Calculated properties

Li2BeF4 in P-1 by r²SCAN+rVV10 -> volume 10.1 A^3/atom; vs expt.: Li2BeF4 (R-3): volume 10.82 Å³/atom (diffraction)
La<sub>2</sub>GeCl<sub>2</sub> in R-3m by r²SCAN+D4 -> volume 31.2 A^3/atom
Li2MgZrS4 in C2/m by r²SCAN -> volume 17.8 A^3/atom
K2ZnF4 in I4/mmm by r²SCAN -> volume 15.3 A^3/atom; vs expt.: volume 15.42 Å³/atom (diffraction)
4H-SnSe2 in P63mc by r²SCAN+rVV10 -> volume 26.3 A^3/atom; vs expt.: SnSe2 (P-3m1): volume 25.73 Å³/atom (diffraction)
Rb<sub>2</sub>SrC<sub>2</sub>O<sub>6</sub> in R-3m by r²SCAN -> volume 15.8 A^3/atom
Al<sub>4</sub>O<sub>9</sub>B<sub>2</sub> in Cmc2<sub>1</sub> by r²SCAN -> volume 10.0 A^3/atom; vs expt.: Al4O9B2 (C2/m): volume 10.30 Å³/atom (293 K, diffraction)
HfRb<sub>2</sub>F<sub>6</sub> in P-3m1 by HSE -> volume 18.1 A^3/atom; vs expt.: volume 17.43 Å³/atom (diffraction)